Simulation summary

crystal & symmetry & case & method & theoretical smallest direct gap [eV] & measured \\
\hline
h-BN & P6$_3$/mmc, No. 194 & P63/mmc before relaxation & GW (G₀W₀@PBEsol) & 5.139 & BN (hexagonal (layered), P63/mmc): smallest direct gap = 6.42 eV (film, 300 K, photocurrent excitation spectroscopy) \\
SiO$_2$ & P6$_3$22, No. 182 & at 8 GPa & DFT-PBE & 5.776 & SiO2 (P42/mnm) at ambient pressure: optical gap = 8.75 eV (single crystal, 290 K, optical absorption threshold) \\
GeSi$_2$O$_6$ & C2, No. 5 & -2.4% biaxial strain parallel to (001) & RPBE & 5.184 & - \\
ScGe$_2$SbTe$_5$ & P3m1, No. 156 & +0.75% biaxial strain parallel to (0001) & GLLB-SC & 0.721 & - \\